| compound | symmetry | case | lab value | theory | result |
|---|---|---|---|---|---|
| Cd3Se2Te | P3m1 | - | - | HSE06 | calculated widest gap in the density of states around E_F 0.976 eV; calculated energy gap between occupied and unoccupied states 0.976 eV |
| AlBN2 | - | (010)-oriented film, about 10 Å thick, orientation given in the ordered crystal's axes, with gallium in place of the outermost aluminum | - | GGA-PBE | mean nearest-neighbour (NN) spacing 1.664 Å; geometric thickness (center to center of the outermost atoms) 8.201 Å; d_NN between a substituted site and the rest of the film 1.870 Å |
| half-Heusler LuNiSb | F-43m | - | a = 6.219 Å (diffraction) | r²SCAN | lattice parameter a 6.224 Å; density ρ 9.789 g/cc; mean nearest-neighbour (NN) spacing 2.695 Å; mean interatomic distance between lutetium and its 4 nearest neighbouring atoms 2.695 Å |
| wurtzite cadmium oxide(10-10) surface | - | 15.5 Å thick layer | - | r²SCAN | electron affinity (EA) 5.31 eV |